Formula; Symmetry; Case; Functional; Result; measured
Cr5Ag7O12; C2; -; r2SCAN; maximum spin magnetic moment on a single atom 2.990 μB; -
CuF2; Pbca; +1% uniaxial strain along [100], other dimensions held; r²SCAN+D3(BJ); "mean nearest-neighbour distance 1.902 Å; shortest F–neighbor distance in the first coordination shell 1.902 Å; distance from F to its farthest first-shell neighbor 1.908 Å"; -
ordered Hf0.5Zr0.25Ti0.25O2; P-42m; -; HSEsol; theoretical energy gap 5.08 eV; -
GaS; F-43m; -; r²SCAN+D3(BJ)-ATM; mean atomic volume 24.4 Å3/atom; GaS (P63/mmc): volume 21.57 Å³/atom (diffraction)
ordered Sc0.75In0.25N; I4/mmm; -; LDA; electron band mass 0.27 m_e; -
SnSi2O6; C2; -1.2% biaxial strain parallel to (100); PBEsol; "E_strain 0.945 meV/atom; half-trace of the in-plane stress tensor (compression negative) -0.652 GPa"; -
Ti4CrFe2Ir; R3m; -; SevenNet-0 (machine-learned potential); elastic constant C44 45.63 GPa; -
RuCoNiSi6; I4mm; -; TPSS; mean density of states in a window of roughly ±0.2 eV centred on EF 0.363 states/eV per atom; -